## Sr₄SbNbO₈ [C2/m, no. 12]
SevenNet-l3i5 (machine-learned potential) results
lowest zone-centre optic mode frequency (negative when imaginary): -124.1 cm^-1

## Li3VO4 [Pmn21], +1.6% uniaxial strain along [010], other dimensions held
DFT-r2SCAN results
calculated lowest direct band-gap energy E_dir: 4.346 eV
measured: unstrained Li3VO4 (Pmn21): optical gap 3.87 eV (single crystal, UV-visible transmission edge)

## titanium tungsten oxide (TiWO₅) [Pmn2₁, no. 31], +1% biaxial strain in the (010) plane
DFT-PBEsol results
a: 3.812 Å
b: 3.834 Å
c-axis lattice parameter: 12.64 Å
mass density: 5.604 g/cc
average nearest-neighbour interatomic distance: 1.810 Å
shortest W nearest-neighbour distance: 1.769 Å

## lithium niobium bismuth oxide (Li₂NbBiO₆) [R3, no. 146], R3 order with 70% unlike pairs
DFT-PBEsol results
a: 5.346 Å
c-axis lattice parameter: 14.29 Å
mass density: 5.800 g/cc
average nearest-neighbour interatomic distance: 2.015 Å

## tungsten molybdenum selenide (WMoSe₄), ultrathin sheet, -1.2% biaxial strain in its plane
DFT-PBE results
VBM depth below vacuum: 5.12 eV

## cesium bismuth fluoride (CsBiF₄) [R-3m, no. 166], +0.75% shear strain between [0001] and [1-100]
DFT-PBEsol results
calculated lowest direct band-gap energy E_dir: 4.540 eV

## Janus SnSSe [P3m1, no. 156], +1.5% biaxial strain in the (0001) plane, other dimensions held
DFT (LDA) results
remark: without LO-TO splitting
highest Γ-point phonon frequency: 300 cm^-1

## Na₂Sr₂CS [P-6, no. 174], -1.5% uniaxial strain along [0001]
SevenNet-l3i5+D3(BJ) (machine-learned potential) results
E(ε) − E(0): 0.772 meV per atom
stress along the uniaxial loading direction (positive for tension): -0.796 GPa

## baddeleyite TiO₂
DFT-PBE results
Debye characteristic temperature from elastic data: 644.1 K
measured: TiO2 (tetragonal): Debye temperature 760 K (single crystal)

## yttrium tantalum oxide (YTaO₄) [P-4m2, no. 115]
DFT-PBE results
mass density: 7.940 g/cc
a: 3.584 Å
c-axis lattice parameter: 5.434 Å
measured: YTaO4 (phase not stated): density 7.5 g/cm³ (Nb-activated phosphor)

## HfRu2IrO8 [C2/m]
DFT-PBE results
shortest Ir nearest-neighbour distance: 2.009 Å
maximum distance from Ir to its first-shell neighbors: 2.038 Å

## gamma-CuI [F-43m, no. 216], -2.25% biaxial strain in the (111) plane, other dimensions held
PBE0 results
calculated lowest direct band-gap energy E_dir: 3.007 eV
measured: unstrained CuI (γ, F-43m): band gap 3.1 eV (direct)